With hybrid DFT (HSE06), we obtain for tetragonal Rh$_{2}$NiCu$_{4}$ (space group I4/mmm) (remark: doubtful: the cell isn't fully relaxed) an atomic volume of 14.1 Å³ per atom. Calculations on tetragonal BaMnSb (space group P4/nmm) with DFT (r2SCAN) (remark: not the ground state) yield an atomic volume of 30.2 Å³ per atom. With HISS, we obtain for BaCaAu2P2 (space group P-3m1) an atomic volume of 23.0 Å³ per atom. With SCAN+rVV10, we obtain for orthorhombic Hf$_{2}$SiGe (space group Pmn2$_{1}$) an atomic volume of 17.1 Å³ per atom. With hybrid DFT (HSE06), we obtain for tetragonal ScAl$_{4}$Sb$_{5}$ (space group I-4) an atomic volume of 30.7 Å³ per atom. With DFT (PBEsol), we obtain for tetragonal Ba$_{2}$Lu$_{2}$O$_{5}$ (space group P4/mmm) (+3% biaxial strain in the (001) plane) an atomic volume of 17.4 Å³ per atom. With PET-MAD-S 1.6 (machine-learned potential), we obtain for tetragonal SnSi$_{3}$ (space group P-4m2) an atomic volume of 23.5 Å³ per atom. With SCAN, we obtain for tetragonal Mg$_{5}$Au (space group P4/mmm) an atomic volume of 20.7 Å³ per atom. With r²SCAN+SOC, we obtain for tetragonal Fr$_{2}$NaScBr$_{2}$Cl$_{4}$ (space group I4/mmm) an atomic volume of 31.5 Å³ per atom. Calculations on orthorhombic CsMgAgS$_{2}$ (space group Cmme) (-1.5% biaxial strain in the (010) plane) with DFT (r2SCAN) yield an atomic volume of 27.1 Å³ per atom. With PET-OMAD-S+D3(BJ) (machine-learned potential), we obtain for monoclinic AgHgPS$_{4}$ (space group Pc) an atomic volume of 20.0 Å³ per atom. With DFT (r2SCAN), we obtain for tetragonal MgCu$_{2}$SiS$_{4}$ (space group I-42m) an atomic volume of 18.6 Å³ per atom. As measured, MgCu2SiS4 (Pmn21) has a volume of 18.83 Å³/atom (293 K, diffraction).